Rb2VBr5 [I4mm, No. 107] by GGA-PBEsol → degree of spin polarisation around EF 100 %, maximum local spin moment 1.864 Bohr magnetons
TiVMo2O6 [R3, No. 146], -2% uniaxial strain along [0001] by r2SCAN meta-GGA (remark: doubtful) → degree of spin polarisation around EF -11.84 %, maximum local spin moment 1.443 Bohr magnetons, strain energy -4.002 meV per atom
CaEuFe4Si4 [Cmmm], -3% biaxial strain in the (010) plane, other dimensions held by SCAN+rVV10 → degree of spin polarisation around EF -11.00 %, maximum local spin moment 6.453 Bohr magnetons
CoAgAl5 [R3m, No. 160] by GGA-PBEsol → degree of spin polarisation around EF -15.49 %
La2Ni3MnGe4 [P-4m2, No. 115] by r2SCAN meta-GGA (remark: doubtful) → degree of spin polarisation around EF 1.14 %
SmCr2Si2 [I4/mmm, No. 139] by TASK (remark: doubtful) → degree of spin polarisation around EF 77.90 %
LaCuSb2O7Cl [P4/mmm, No. 123], at 6 GPa by GGA-PBEsol → degree of spin polarisation around EF -20.23 %, maximum local spin moment 0.560 Bohr magnetons
Rb3OsO4 [I4/mmm, No. 139] by GGA-PBEsol → degree of spin polarisation around EF 99.15 %, maximum local spin moment 0.604 Bohr magnetons
Yb2Eu2Bi2O [I4/mmm, No. 139], +4.5% biaxial strain in the (001) plane, other dimensions held by r2SCAN meta-GGA (remark: 4f moments left out) → degree of spin polarisation around EF 99.23 %, maximum local spin moment 6.579 Bohr magnetons
Pd2Co3Pt2Ni [I-4m2, No. 119], -1.5% biaxial strain in the (100) plane by HSE06 hybrid DFT → degree of spin polarisation around EF -30.17 %, maximum local spin moment 2.542 Bohr magnetons
Fe2AlGe [Fmm2, No. 42], spins ferromagnetic by GGA-PBEsol (remark: doubtful) → degree of spin polarisation around EF -7.06 %
MnCo7 [Fm-3m, No. 225], +1% biaxial strain in the (110) plane by GGA-PBEsol (remark: doubtful) → degree of spin polarisation around EF -32.38 %, mean biaxial stress (tension positive) 3.614 GPa
CeAuGe [P63mc, No. 186], -0.8% biaxial strain in the (11-20) plane by GGA-PBEsol → degree of spin polarisation around EF 86.22 %, maximum local spin moment 0.801 Bohr magnetons, strain energy 1.520 meV per atom, mean biaxial stress (tension positive) -1.195 GPa; vs observed: unstrained CeAuGe (P63mc): ordered moment = 1.1 μB (for Ce, neutron powder diffraction)
DyCo3B2 [P6/mmm, No. 191] by HSE06 hybrid DFT → degree of spin polarisation around EF 5.65 %, maximum local spin moment 4.973 Bohr magnetons
MoSnS2Te2 [P-3m1], on the lattice of ZrSnS2Te2 by DFT-LDA → degree of spin polarisation around EF 8.20 %, maximum local spin moment 1.496 Bohr magnetons
Cs2KTiF6 [Fm-3m, No. 225], -1.5% biaxial strain in the (111) plane by MS-PBEl → degree of spin polarisation around EF 100 %, maximum local spin moment 0.919 Bohr magnetons
Co2RuAl4 [R3m, No. 160] by GGA-PBEsol → degree of spin polarisation around EF -0.90 %, maximum local spin moment 0.505 Bohr magnetons
MnCu4Hg5 [P4/mmm, No. 123] by rSCAN (remark: doubtful) → degree of spin polarisation around EF -11.31 %
TiCo4Pt3 [I4/mmm, No. 139], at 9 GPa by r2SCAN meta-GGA (remark: doubtful) → degree of spin polarisation around EF -44.72 %
LiMnIrO6 [P-31m, No. 162] by vdW-DF2 → degree of spin polarisation around EF 37.66 %, maximum local spin moment 2.196 Bohr magnetons
MoCo3B2 [P6/mmm, No. 191], on the lattice of NbCo3B2 by r2SCAN meta-GGA → degree of spin polarisation around EF 17.66 %, maximum local spin moment 0.453 Bohr magnetons
Ce2AgAuSi2 [P3m1, No. 156], -4.5% uniaxial strain along [1-100] by GGA-PBEsol → degree of spin polarisation around EF 69.63 %, maximum local spin moment 0.702 Bohr magnetons, strain energy 17.92 meV per atom, uniaxial tensile stress (negative in compression) -5.791 GPa
TiNbV2Pd12 [I4/mmm, No. 139] by GGA-PBEsol (remark: doubtful: the average over energy may be far from the value at the Fermi level itself, and can even change the other way) → degree of spin polarisation around EF 70.61 %
Ba2LuRuO6 [P4/mmm] by GGA-PBEsol (remark: doubtful) → degree of spin polarisation around EF 48.41 %